| Crystal | Symmetry | System | Method | Remark | Result | measured |
|---|---|---|---|---|---|---|
| LiNd6O13B3F2 | C2/c, monoclinic | - | DFT (r2SCAN) | - | B_0 129 GPa | - |
| Hf7Ba2O16 | R-3, rhombohedral | - | hybrid DFT (HSE06) | - | calculated E_g (direct) 5.93 eV; calculated band gap in the presence of spin-orbit coupling 5.71 eV | - |
| Ga2La2Se | R-3m, rhombohedral | - | r2SCAN+rVV10 | - | ΔH_f -1.45 eV/atom | - |
| FeSi3 | P21/m | (010) surface, no spin | DFT (r2SCAN) | - | electron work function 4.84 eV | - |
| Ti2ZrN | P63/mmc, hexagonal | - | r2SCAN, for the best-conducting or the mean polarisation | above a zero of ε1 at 0.72 eV that is too damped to count | ħω_p of the lowest plasmon (most conductive polarisation or polarisation average) 16.12 eV | - |
| In2ZnCu2S5 | C2221, orthorhombic | - | DFT (r2SCAN) | - | ΔH_f -0.71 eV/atom | - |
| (110)-oriented Y3CSb surface | P4/mbm, tetragonal | - | r2SCAN+rVV10 | - | surface formation energy 1.03 J/m² | - |
| Ni5Li3O10 | P1, triclinic | - | hybrid DFT (HSE06) | - | phonon MFP at 50% of cumulative κ_L at 300 K from the HSE06 Boltzmann transport equation 31.1 nm; Γ_4ph/Γ_total of heat-carrying modes (300 K, BTE, HSE06) 9.2 % | - |
| 3C-SiC | - | - | r2SCAN with the gap of HSE06, with independent particles | - | maximum refractive index over all polarization directions at a wavelength of 1550 nm 2.48 | - |
| AlSiSe3 | P-31m | temperature: 300, grain: 20, mass of: Al, mass: 115.0 | Boltzmann equation in PET-MAD, on a structure that the potential relaxed and DFT didn't, with Al's mass set to 115 | - | average lattice thermal conductivity at 300 K for a grain size of 20 nm (BTE, machine-learning potential, atomic mass of one element changed) 1.40 W/mK | - |
| Sr2ZnO6H6 | P21/c, monoclinic | - | r2SCAN+rVV10 | - | magnetic moment 0.00 μB/atom | - |
| Zr3GeO8 | I-42m, tetragonal | - | DFT (r2SCAN) | - | calculated band gap 4.59 eV | - |
| InZn2AgTe4 | I-42m, tetragonal | - | r2SCANh | - | total (electronic + ionic) dielectric constant 10.7 | - |
| Heusler MnRh2Ge | - | - | DFT (r2SCAN) | - | magnetic moment 1.25 μB/atom | saturation moment per atom = 1.07 μB (L21, spontaneous magnetisation at 4.2 or 5 K) |
| Li2MnSnO4 | Pc | - | r2SCAN, with HSE06's ε∞ | - | highest Γ-point phonon frequency including LO–TO splitting 725 1/cm | - |
| Bi8Te3 | R-3m, rhombohedral | - | HSE06+D3 | - | calculated band gap 0.00 eV | - |
| HfY3As4 | Cmmm, orthorhombic | - | DFT (r2SCAN) | - | magnetic moment 0.00 μB/atom | - |
| (311)-oriented BaNaB12 surface | Fm-3m, cubic | - | DFT (r2SCAN) | - | surface formation energy 2.00 J/m² | - |
| GaCa2SbN4 | Pmn21, orthorhombic | - | DFT (r2SCAN) | - | ΔH_f -0.58 eV/atom | - |
| (211)-oriented CsCl-type RhFe surface | - | - | DFT (r2SCAN) | - | electron work function 4.28 eV | - |
| ZnPd2 | I4/mmm, tetragonal | - | DFT (r2SCAN) | - | calculated band gap 0.00 eV | - |
| Au2BaSiSe4 | C2221, orthorhombic | - | hybrid DFT (HSE06) | - | calculated E_g (direct) 1.91 eV | - |
| NaInP2Se6 | P-31c | - | hybrid DFT (HSE06) | - | calculated band gap 2.04 eV | - |
| β-GaTe | - | - | Boltzmann equation in r2SCAN+rVV10 | - | off-diagonal fraction κ_OD/κ_L at 300 K (BTE, r2SCAN) 0.00 %; max/min LTC anisotropy at 300 K (DFT-r2SCAN + BTE) 10.00; lattice thermal conductivity along the least conductive direction at 300 K (BTE, r2SCAN) 1.80 W/mK; average phonon linewidth-to-frequency ratio at 300 K from the Boltzmann transport equation with r2SCAN 0.60 %; Tr(κ_L)/3 at 300 K from DFT (r2SCAN) and the Boltzmann transport equation 12.57 W/mK | GaTe (C2/m): thermal conductivity = 8 W/(m K) (single crystal, 300 K, laser flash) |
| Zr8C3O2 | C2/m, monoclinic | - | DFT (r2SCAN) | - | relative width of the superconducting gap distribution on the Fermi surface (r2SCAN functional) 22 %; coherence length ξ of the defect-free superconductor calculated with the r2SCAN functional 116 nm; λ_L (clean limit, r2SCAN) 98 nm; electron–phonon coupling constant times mean square phonon energy in r2SCAN 511 meV²; ω_ln 22.9 meV | - |
| (100)-oriented Ga5As3S3 surface | Pmm2, orthorhombic | - | r2SCAN+rVV10 | - | surface formation energy 0.70 J/m² | - |
| Pb2ZnZr6 | P-62m, hexagonal | - | DFT (r2SCAN) | - | B_0 107 GPa | - |
| Mo2MgO4 | Fd-3m, cubic | start: r²SCAN | spin-polarised G0W0 from r2SCAN (with PBEsol+U's spin-orbit coupling added) | - | spin–orbit-corrected G₀W₀(r²SCAN) bandgap 2.29 eV; exchange splitting of the conduction band edge from G0W0 on top of r2SCAN including spin-orbit coupling 0.00 eV; energy of the lowest unoccupied d level above the conduction band minimum (G0W0 on r2SCAN, with SOC) 0.00 eV | - |
| ordered Mg0.5Hg0.5Te | R3m, rhombohedral | - | Boltzmann equation in the hybrid HSE06 | - | max-to-min anisotropy ratio of the phonon thermal conductivity at 300 K from HSE06 BTE calculations 1.39; smallest eigenvalue of κ_lat (HSE06, phonon BTE, T = 300 K) 2.01 W/mK; average frequency-normalised phonon broadening at 300 K at the HSE06 level 4.0 %; mean phonon thermal conductivity at 300 K from Boltzmann transport with the HSE06 hybrid functional 2.53 W/mK | - |
| MnNiTb2O6 | P21/c, monoclinic | - | r2SCAN+U, Reuss's bound at 300 K | - | K_R (300 K, r2SCAN+U) 187.5 GPa | - |
| Ga2CaP2 | P63/mmc, hexagonal | - | full matrix elements in PBEsol, on HSE06's bands | - | mobility of electrons from a full-matrix-element calculation 180 cm²/Vs; μ_h from full matrix elements 680 cm²/Vs | - |
| (20-1)-oriented MoCaN3 surface | C2/m, monoclinic | - | DFT (r2SCAN) | - | surface formation energy 1.03 J/m² | - |